Simulation summary

GST124 (GeSb2Te4) in R3m
functional: rev-vdW-DF2
mean atomic volume: 31.2 Å³ per atom

ordered SrHf0.5Ti0.5O3 in Pmm2, -1% uniaxial strain parallel to [010]
functional: SevenNet-l3i5+D3(BJ) (machine-learned potential)
mean atomic volume: 13.1 Å³ per atom

demicheleite-(Cl) (bismuth sulfochloride), -1.5% uniaxial strain parallel to [010]
functional: CHGNet 0.3.0+D3(BJ) (machine-learned potential)
remark: doubtful: it relaxed to a cell whose proportions differ from the given one's by over 8%
mean atomic volume: 23.5 Å³ per atom
experimental value: unstrained BiSCl (Pnma): volume 25.33 Å³/atom (diffraction)

Ni3In2Sb2 in C2/m, +1.5% (001) biaxial strain
functional: PET-OMat-S (machine-learned potential)
mean atomic volume: 18.7 Å³ per atom

GeScBiTe4 in I-4m2, +2% uniaxial strain parallel to [001]
functional: DFT (r2SCAN)
mean atomic volume: 32.4 Å³ per atom

Sr2ScNbO6 in Amm2, -3% (010) biaxial strain
functional: WC
mean atomic volume: 12.8 Å³ per atom

ordered Ge0.25Si0.75 in R3m
functional: CHGNet 0.3.0 (machine-learned potential)
mean atomic volume: 21.2 Å³ per atom

VSnSe4 in P-3m1, -0.75% uniaxial strain parallel to [11-20]
functional: PBE+D3(BJ)
mean atomic volume: 22.3 Å³ per atom

ordered Hg0.5Zn0.5S0.75Se0.25 in Pm
functional: DFT (PBE)
mean atomic volume: 24.3 Å³ per atom

zinc-blende gallium arsenide in F-43m, -4.5% uniaxial strain parallel to [111]
functional: GFN1-xTB (tight binding)
mean atomic volume: 23.5 Å³ per atom
experimental value: unstrained GaAs (F-43m): volume 22.59 Å³/atom (diffraction)

InAlN2 in P3m1, +1% biaxial strain in the (0001) plane
functional: LAK
mean atomic volume: 13.4 Å³ per atom

ordered Ga0.75Al0.25N in P-43m, +2% (001) biaxial strain
functional: DFT (PBEsol)
mean atomic volume: 11.3 Å³ per atom

LiNiAl2 in Fm-3m
functional: DFT (PBE)
mean atomic volume: 12.8 Å³ per atom

AgAuAl in R3m
functional: EAM (force field)
remark: doubtful: it relaxed to a cell whose proportions differ from the given one's by over 8%
mean atomic volume: 16.9 Å³ per atom

Al4P2AsSb in Pmm2, -3% biaxial strain in the (010) plane
functional: PET-OMat-S (machine-learned potential)
mean atomic volume: 22.7 Å³ per atom

C5SnN8 in I-4, at p = 9 GPa
functional: MACE-MPA-0 (machine-learned potential)
mean atomic volume: 9.0 Å³ per atom

Ag3Cu4Al5 in Cmm2, at p = 10 GPa
functional: PET-OMat-S (machine-learned potential)
mean atomic volume: 14.2 Å³ per atom

Cu2InSb in P4/mmm
functional: DFT (PBEsol)
mean atomic volume: 17.8 Å³ per atom

xenotime-type lanthanum phosphate
functional: SevenNet-l3i5 (machine-learned potential)
mean atomic volume: 14.0 Å³ per atom
experimental value: LaPO4 (P21/c): volume 12.79 Å³/atom (diffraction)

Mo3Sb2 in R-3m
functional: DFT (PBEsol)
mean atomic volume: 19.5 Å³ per atom

wurtzite aluminum nitride
functional: MACE-MPA-0+D3(BJ) (machine-learned potential)
mean atomic volume: 10.4 Å³ per atom
experimental value: volume 10.43 Å³/atom (diffraction)

KNaMg2As2 in P4mm, -1.5% biaxial strain in the (100) plane
functional: PET-OMAD-S (machine-learned potential)
mean atomic volume: 24.2 Å³ per atom

Ga2AlPAs2 in P3m1
functional: r2SCAN+D3(BJ)-ATM
mean atomic volume: 21.7 Å³ per atom

MnGe3S2Se2 in Imm2, -1.5% (001) biaxial strain
functional: MACE-MPA-0 (machine-learned potential)
mean atomic volume: 20.3 Å³ per atom